Computed values

trigonal KAg₃ZnC₆N₆ (P312); evGW0@r2SCAN; calculated smallest direct gap: 5.124 eV
ilmenite CdSnO₃, under uniaxial strain of +2% in the [112̄0] direction; r²SCAN; volume: 13 Å³ per atom
cubic FeTi₂S₄ (Fd3̄m); optB86b-vdW (remark: not the ground state); net moment: 0.3 μB per atom
monoclinic Pb₂BiTaO₆ (C2/m), biaxially strained by -2% in the (100) plane; rev-vdW-DF2; hole mass (harmonic mean over directions): 0.516 m_e; energy relative to the unstrained cell: 9.221 meV/atom; mean in-plane stress, positive in tension: -5.063 GPa
tetragonal CdTiN₂ (I4₁/amd), at the lattice parameters of CdHfN₂; PBEsol (remark: doubtful: the gap is so narrow that the bands may be crossed or inverted); calculated band gap: 0.1 eV
rhombohedral CaRuPb₂O₆ (R3̄), R3̄ ordering, 57% unlike pairs; r2SCAN+rVV10; density of states within about 0.4 eV of the Fermi level: 0.218 states/eV per atom; spin polarisation near the Fermi level: 77.66 %; largest spin moment on one atom: 1.340 μB
cubic Ni₅O₈ (F4̄3m); r2SCAN+rVV10 (remark: doubtful); net moment: 0.0 μB per atom
Co3PdNi4 (Pmm2); r²SCAN; volume: 11 Å³ per atom
triclinic YTiAu₆ (P1), P1 ordering, 50% unlike pairs; r²SCAN; density of states within about 0.4 eV of the Fermi level: 0.497 states/eV per atom; energy relative to the Pmm2 order: 4.805 meV/atom
monoclinic PtNb₂S₆ (C2/m); rev-vdW-DF2 (remark: doubtful: differences from other cells or methods may come from unequal k-meshes, smearings or other settings); density of states within about 0.2 eV of the Fermi level: 0.479 states/eV per atom
orthorhombic Si₅Ge₂Sn₃ (Imm2); HSE06; calculated smallest direct gap: 0.506 eV
tetragonal Zr₂Co₂Ag (P4/mbm); r²SCAN; elastic constant C33: 214.3 GPa; elastic constant C44: 62.10 GPa; Poisson's ratio (Hill average): 0.324; longitudinal speed of sound in a polycrystal: 5.166 km/s; transverse speed of sound in a polycrystal: 2.635 km/s; elastic Debye temperature: 347.6 K
cubic Xe (Fm3̄m), at a pressure of 4 GPa; PBEsol+D3; mean electron mass: 0.43 electron masses
trigonal PbGeTeO₆ (P312); HSE06; calculated smallest direct gap: 3.980 eV; hole mass (harmonic mean over directions): 0.606 m_e
hexagonal LaPdAs (P6̄m2); AM05; density of states within about 0.2 eV of the Fermi level: 0.291 states/eV per atom; mean Fermi velocity: 3.385 10⁵ m/s
orthorhombic InGaTe₂ (I222); r²SCAN; calculated smallest direct gap: 0.302 eV
monoclinic TiRh₂Al₅ (Cm), under uniaxial strain of +0.8% in the [001] direction; LDA; density of states within about 0.2 eV of the Fermi level: 0.539 states/eV per atom
In3Ga4P4As3 (R3m); SevenNet-l3i5 (machine-learned potential); lowest optical phonon at the zone centre (negative if imaginary): 32.10 cm⁻¹
cubic TiAl₇ (Fm3̄m); SevenNet-l3i5 (machine-learned potential); energy of formation: -0.2 eV per atom
half-Heusler TiPtGe (F-43m), +1.2% biaxial strain in the (110) plane; PBEsol; volume: 17 Å³ per atom
hexagonal CrP₂ (P6̄m2); vdW-DF; volume: 15 Å³ per atom
C5FeO5 (C2/c), at 4 GPa; LDA; mean electron mass: 4.02 electron masses
TiMoTaC3 (C2); r²SCAN; density of states within about 0.4 eV of the Fermi level: 0.378 states/eV per atom
monoclinic BiGa₂AlN₄ (C2); revPBE0; calculated band gap: 1.8 eV
tetragonal Mg₄HfAg₅ (P4/mmm); r2SCAN+SOC; density of states within about 0.2 eV of the Fermi level: 0.457 states/eV per atom
Sn2SeTe, sheet, -1% biaxial strain in its plane; r²SCAN; ionization potential: 4.3 eV
monoclinic CaInI₃ (P2₁/m); LDA; calculated smallest direct gap: 2.731 eV
orthorhombic Nb₂WVO₈ (Cmmm); HSE06 (remark: not the ground state); net moment: 0.1 μB per atom
Zn2GeO4 (R-3), -3% uniaxial strain along [0001]; r²SCAN; volume: 13 Å³ per atom [experimental value: unstrained Zn2GeO4 (R-3): volume = 13.41 Å³/atom (diffraction)]
orthorhombic Sr2Ge (Pnma), on the lattice of Sr2Si; r²SCAN; mean electron mass: 0.25 electron masses
monoclinic RuCo₂NiGe₄ (Pm); MACE-MPA-0 (machine-learned potential); volume: 14 Å³ per atom
WVS4 (Cm), on the lattice of WMoS4; LDA; density of states within about 0.2 eV of the Fermi level: 0.487 states/eV per atom